Calculated properties

Within GGA-PBEsol, the (10-10) face of Sr2BaO3 [P-3m1, no. 164] (12.8 Å thick film) is found to have an electron affinity of 1.99 eV.
A 2D slab of HfSSe [C2/m, no. 12] (2L) was studied in r²SCAN, where its electron affinity equals 5.18 eV.
The (110) face of α-InCuSe2 (6.2 Å thick film) was studied in GGA-PBE, where its electron affinity equals 4.34 eV. Experiment gives InCuSe2 (chalcopyrite, I-42d) an electron affinity of 4.58 eV (300 K).
Within GGA-PBEsol, the (010) surface of GaAlSe3 [Cm] (7.6 Å film) is found to have an electron affinity of 4.37 eV.
The (110) face of CsCl-type KI (12.3 Å thick film) was studied in GGA-PBE, where its electron affinity equals 1.99 eV. Measurements on KI (Fm-3m) find an electron affinity of 1.1 eV.
Within r²SCAN, the (10-10) face of wurtzite InN [P63mc, no. 186] (6.1 Å thick film) is found to have an electron affinity of 4.49 eV. Experimentally, InN (P63mc) has an electron affinity of 5.7 eV.
A 2D slab of PtHfS4 [P2/m, no. 10] (2L) was studied in HSE (remark: doubtful: the cells may differ in a second way, such as a distortion that only some of them made, so their differences needn't come from the stated change), where its electron affinity equals 4.91 eV.
A 2D slab of ordered InSe0.5S0.5 [R3m, no. 160] (2L) was studied in DFT-LDA, where its electron affinity equals 4.81 eV.
Within vdW-DF-C09, a 2D slab of ordered HfSe1.5S1.5 [Pm, no. 6] (1L) (remark: doubtful) is found to have an electron affinity of 5.39 eV.
The (110) face of B1 BaS (17.8 Å thick film) was studied in DFT-LDA, where its electron affinity equals 2.53 eV. When BaS (cubic, Fm-3m) is measured, the electron affinity is 0.84 eV (800 K).
Within GGA-PBEsol, the (10-10) face of RbCs5Cl6 [P-3m1, no. 164] (8.4 Å thick film) is found to have an electron affinity of 1.87 eV.
Within HSE06@PBE, the (110) surface of zinc-blende GaP [F-43m] (3.9 Å film) is found to have an electron affinity of 3.44 eV. In the lab, the (110) surface of GaP (F-43m) shows an electron affinity of 3.74 eV ((110) face, photoemission ionisation energy less the band gap).
Within PBE0@PBE, the (010) face of ordered Ge0.5Si0.5O2 [Pc, no. 7] (7.1 Å thick film) is found to have an electron affinity of 4.05 eV.
The (110) surface of zinc-blende AlAs [F-43m] (4.1 Å film) was studied in PBE+D4, where its electron affinity equals 3.70 eV. Measurements on AlAs (F-43m) find an electron affinity of 3.5 eV (approximate value).
A 2D slab of AlCl3 was studied in GGA-PBE, where its electron affinity equals 2.47 eV.
The (010) face of AlIn2As3 [Imm2, no. 44] (6.3 Å thick film) was studied in GGA-PBEsol, where its electron affinity equals 4.63 eV.
Within HSEsol, the (110) face of cubic InP [F-43m, no. 216] (6.3 Å thick film) is found to have an electron affinity of 4.38 eV. In experiments on it, the electron affinity is 4.4 eV ((110) face, derived from the photoelectric threshold).
The (001) face of cubic SiP2 (11.4 Å thick film) was studied in MS2, where its electron affinity equals 4.96 eV.
Within r2SCAN+D3(BJ)-ATM, the (010) face of ordered Ga0.75Al0.25As0.5P0.5 [Cm, no. 8] (9.8 Å thick film) is found to have an electron affinity of 4.30 eV.
The (100) face of ordered Ga0.4Al0.6Sb [C2, no. 5] (4.9 Å thick film) was studied in r2SCAN+rVV10, where its electron affinity equals 4.65 eV.
The (110) face of chalcopyrite SnCdAs2 (8.6 Å thick film) was studied in GGA-PBEsol, where its electron affinity equals 4.35 eV. Experimentally, SnCdAs2 (I-42d) has an electron affinity of 4.9 eV.
The (110) surface of zinc-blende AlP [F-43m] (17.4 Å film) was studied in r²SCAN, where its electron affinity equals 4.54 eV.
Within HSE, the (110) face of ordered HgSe0.5Te0.5 [Pmc21, no. 26] (7.7 Å thick film) is found to have an electron affinity of 4.23 eV.
Within DFT-LDA, a 2D slab of 3R-MoSSe (1L) (remark: doubtful) is found to have an electron affinity of 4.42 eV.
The (11-20) face of GeSi4C [P3m1, no. 156] (3.6 Å thick film) was studied in MS2, where its electron affinity equals 4.39 eV.
Within revPBE+D3(BJ), a 2D slab of Ga3Te2Se [C2/m, no. 12] (2L) is found to have an electron affinity of 3.61 eV.
The (11-20) face of ordered Sc0.5In0.5N [R-3m, no. 166] (6.5 Å thick film) was studied in GGA-PBEsol, where its electron affinity equals 4.22 eV.
Within DFT-LDA, a sheet of MoSeTe [P63mc] (3 layers) (remark: doubtful) is found to have an electron affinity of 5.44 eV.
Within HSE, the (111) face of cubic Ag2O (8.1 Å thick film) is found to have an electron affinity of 4.15 eV.
A 2D slab of Sn2TiS3Se3 [R3, no. 146] (1L) was studied in r2SCAN+D3(BJ) (remark: doubtful), where its electron affinity equals 6.00 eV.
A 2D slab of Mo3TeSe5 was studied in SCAN (remark: doubtful), where its electron affinity equals 4.12 eV.
The (100) surface of rutile TiO2 [P42/mnm] (4.6 Å film) was studied in GGA-PBEsol, where its electron affinity equals 4.68 eV. In experiments on TiO2 (rutile, P42/mnm), the electron affinity is 4 eV (single crystal, vacuum-reduced n-type, derived using Au work function 4.9 eV, Au Schottky barrier height).